Formula & Symmetry & Case & Functional & Remark & Result & experiment \\
\hline
BaSe3 & Aea2 & - & r2SCAN & - & directionally averaged hole effective mass (harmonic mean) 0.675 m_0; max. Γ phonon freq. (computed cell) 262.2 cm-1 & - \\
intermetallic CaMgGa$_2$Al & I$\bar{4}$m2 & - & r2SCAN & - & ΔH$_f$ -0.42 eV per atom & - \\
intermetallic VRu$_2$ & Immm & - & MACE-MPA-0 (machine-learned potential) & - & mean atomic volume 13.8 Å³/atom & - \\
ZrTaSi (zirconium tantalum silicide) & I4/mmm & - & HSE06 & - & bulk modulus B 169 GPa & - \\
Al$_3$InN$_2$PAs & Pmm2 & - & r2SCAN & - & average distance from Al to its 2 nearest neighbors 1.965 Å & - \\
LaRh$_2$B$_2$P & I4/mmm & - & r2SCAN & - & N(E) within ~0.2 eV of E$_F$ 0.087 states/eV per atom & - \\
intermetallic Ti$_2$Au$_3$ & C2/m & - & r2SCAN & - & magnetic moment per atom 0.44 μ_B/atom & - \\
CdPb3Se2STe & Cm & - & r2SCAN & doubtful & effective mass of electrons 0.28 m_0 & - \\
intermetallic Sc$_2$Mn$_3$Ir & R$\bar{3}$m & - & SevenNet-l3i5 (machine-learned potential) & - & G$_H$ 34.62 GPa; isotropic Young's modulus in the Voigt–Reuss–Hill (VRH) scheme 95.29 GPa; second-order elastic constant C$_{11}$ 160.0 GPa; second-order elastic constant C$_{12}$ 82.77 GPa; second-order elastic constant C$_{13}$ 109.7 GPa; second-order elastic constant C$_{33}$ 296.4 GPa & - \\
RuB & P-6m2 & - & PBEsol & - & Θ$_D$ (elastic) 703.0 K & - \\
Na$_2$Cu$_2$SSe & Amm2 & - & PBEsol & - & min. optical phonon freq. at Γ (imag. as negative) 10.02 cm-1 & - \\
intermetallic Hf$_3$Ag & P4/mmm & - & r2SCAN & - & intrinsic resistivity at 300 K 44.6 micro-ohm cm & - \\
TiTa$_2$Ge$_2$Si$_4$ & C222 & - & HSE06 & - & N(E) within ~0.2 eV of E$_F$ 0.192 states/eV per atom & - \\
CaZrSi$_2$O$_7$ & C2 & - & MACE-MPA-0 (machine-learned potential) & - & ΔH$_f$ -3.23 eV per atom & - \\
In2Ga2Sb3As & P3m1 & -3% biaxial strain in the (0001) plane & r2SCAN & - & calculated E$_g$ 0.00 eV & - \\
RuAuBi$_2$O$_6$ (ruthenium gold bismuth oxide) & R3 & - & PBEsol & without LO-TO splitting & highest phonon wavenumber at q = 0 (without LO–TO splitting) 568 cm-1 & - \\
Ca$_3$Tl$_3$SeS$_2$Cl$_3$ & Cm & uniaxial strain ∥ [100]: -1% & DD-r²SCANH & - & calculated E$_g$ 3.95 eV & - \\
Al$_4$BAs$_3$Sb$_2$ & R3m & at a pressure of 2 GPa & r2SCAN & - & min. optical phonon freq. at Γ (imag. as negative) 41.43 cm-1 & - \\
SnGeSSe$_3$ & P3m1 & - & rVV10 & - & G$_H$ 15.47 GPa; isotropic Young's modulus in the Voigt–Reuss–Hill (VRH) scheme 40.56 GPa; second-order elastic constant C$_{11}$ 96.02 GPa; second-order elastic constant C$_{12}$ 34.73 GPa; second-order elastic constant C$_{13}$ 22.90 GPa; second-order elastic constant C$_{33}$ 30.11 GPa & - \\
Ti$_6$BSb$_2$ & P$\bar{6}$2m & - & HSE06 & - & calculated E$_g$ 0.00 eV & - \\
intermetallic Ta$_2$Pd & P4/nmm & [001]–[100] shear strain: +0.75% & PBEsol & without LO-TO splitting & highest phonon wavenumber at q = 0 (without LO–TO splitting) 191 cm-1 & - \\
Au2AgZn & P4/mmm & at 16 GPa & r²SCAN+SOC & - & N(E) within ~0.2 eV of E$_F$ 0.249 states/eV per atom; mean magnitude of the group velocity on the Fermi surface 11.98 10⁵ m/s & - \\
BaF$_{6}$Sn & R-3m & uniaxial [11-20] strain of -1% & r2SCAN & - & min. optical phonon freq. at Γ (imag. as negative) -56.31 cm-1; average electronic part of the relative permittivity 2.284; direction-averaged n(0) 1.511 & - \\
Ca$_4$Bi$_6$O$_{13}$ (calcium bismuth oxide) & Amm2 & at a pressure of 5 GPa & DD-r²SCANH & - & calculated direct gap E$_g$,dir 3.523 eV & Ca4Bi6O13 (Amm2) at ambient pressure: band gap = 2.82 eV (powder, diffuse reflectance) \\